formula; symmetry; system; method; remark; result; lab value
V2Sc2Ba3P2O5; I4/mmm; double counting: following, bands: r2scan, kelvin: 600; r2SCAN+DMFT at 600 K; -; DMFT magnetic-ion character of the band-edge states (lesser of the two edge values, 0 if there is no gap or a broad band defines it) 0.00 %; -
MgAu2S2; I4/mmm; -; r2SCAN+rVV10; -; net magnetization 0.00 Bohr magnetons per atom; -
ThGaSi; P-4m2; -; hybrid DFT (HSE06); -; calculated E_g 0.00 eV; -
NiRh4Bi5; Cmcm; -; r2SCAN+rVV10; -; formation energy from the elements -0.05 eV per atom; -
Hf2PdO6; Pca21; -; DFT (r2SCAN); -; formation energy from the elements -2.63 eV per atom; -
SnAg2SrO4; P2/c; -; DFT (r2SCAN); -; V/N 16.4 Å³/atom; -
NaOH; Pbcm; -; DFT (r2SCAN); -; "D_calc 2.34 g cm⁻³; energy above the convex hull of competing phases -135 meV/atom; cohesive energy of the solid 3.52 eV per atom"; NaOH (Cmcm): density = 2.03 g/cm³, cohesive energy = 999.75 kJ/mol (298 K)
Pt2MoTi; Pmmn; -; DFT (r2SCAN); -; formation energy from the elements -0.63 eV per atom; -
Ni2HfYSi2; P-6m2; -; the RPA on formation and cohesion (on r2SCAN's orbitals); -; "RPA formation energy -0.81 eV per atom; RPA cohesive energy 5.49 eV per atom"; -
CdTeO2F2(100) slab; Cmcm; -; DFT (r2SCAN); -; surface energy σ 0.51 J m⁻²; -
Ir2CuO5; P21; -; DFT (r2SCAN); -; "D_calc 10.33 g cm⁻³; energy above the convex hull of competing phases 72 meV/atom; cohesive energy of the solid 4.88 eV per atom; total DOS at the Fermi energy 0.46 per eV per atom"; -
MoSnO4; P213; nonmagnetic calculation; r2SCAN+U+rVV10; -; calculated direct band gap 3.14 eV; -
Ca3RuCu2; I41/amd; -; DFT (r2SCAN); -; net magnetization 0.00 Bohr magnetons per atom; -
CuCoB2O5; P42/mcm; -; r2SCAN+U; -; "D_calc 3.26 g cm⁻³; energy above the convex hull of competing phases 223 meV/atom"; -
RuY3GdI5; P42/nnm; -; DFT (r2SCAN); -; net magnetization 0.00 Bohr magnetons per atom; -
Co4Fe3Lu2B3; P6/mmm; -; DFT (r2SCAN); -; "D_calc 9.44 g cm⁻³; energy above the convex hull of competing phases 96 meV/atom; cohesive energy of the solid 5.34 eV per atom; total DOS at the Fermi energy 0.33 per eV per atom"; -
K5GeO3N2H3; P-1; -; DFT (r2SCAN); -; formation energy from the elements -1.08 eV per atom; -
Cr2GeO6; P42/mnm; bands: r2scan, kelvin: 600; r2SCAN+DMFT on the frontier bands at 600 K; -; instantaneous local magnetic moment along one axis from DMFT on the frontier bands 1.99 μB; -
MoTaC; C2/m; -; DFT (r2SCAN); -; net magnetization 0.00 Bohr magnetons per atom; -
Pt4PdMn5(010) slab; C2/m; -; DFT (r2SCAN); -; surface energy σ 2.00 J m⁻²; -
NbSeF2; P-1; -; r2SCAN+rVV10; -; V/N 18.4 Å³/atom; -
In2NiSb3; P2; -; r2SCAN+rVV10; -; V/N 28.7 Å³/atom; -
InBe2Si2N5; P21; -; DFT (r2SCAN); -; "D_calc 4.53 g cm⁻³; energy above the convex hull of competing phases 71 meV/atom; cohesive energy of the solid 5.40 eV per atom"; -
NiMnTi2Si2; P21/m; -; r2SCAN+rVV10; -; compression modulus 158 GPa; -
ordered Mg2Ge0.25Si0.75O4; Cm; -; DFT (r2SCAN); -; "D_calc 3.69 g cm⁻³; energy above the convex hull of competing phases 32 meV/atom; cohesive energy of the solid 5.67 eV per atom"; -
ReCrO4; C2/m; -; r2SCAN+U; -; "largest atom-resolved magnetic moment 2.34 μB; magnetization 0.00 T; magnitude of the spin polarization at the Fermi level 0.00 %; energy advantage of parallel spin alignment over the best alternative arrangement -31 meV per magnetic atom"; ordered moment = 1.91 μB (for Cr, 2 K, neutron powder diffraction)
Fe7MnB4; Amm2; -; DFT (r2SCAN); -; "D_calc 7.31 g cm⁻³; energy above the convex hull of competing phases 17 meV/atom; cohesive energy of the solid 5.30 eV per atom; total DOS at the Fermi energy 0.44 per eV per atom"; -
PdNiBa2O5; P1; -; r2SCAN+U; -; net magnetization 0.00 Bohr magnetons per atom; -
Lu2CuFeO5; P31m; -; r2SCAN+U; -; "D_calc 7.71 g cm⁻³; energy above the convex hull of competing phases 19 meV/atom"; -
Nb3V2Te4; C2/m; -; DFT-PBEsol; the magnetic order is undecided; net magnetization 0.00 Bohr magnetons per atom; -
monoclinic N2O4; P21/c; (11-2) surface; r2SCAN+rVV10; -; surface energy σ 0.16 J m⁻²; -
Ti2CuO5; C2/c; -; r2SCAN+U; -; calculated E_g 1.97 eV; -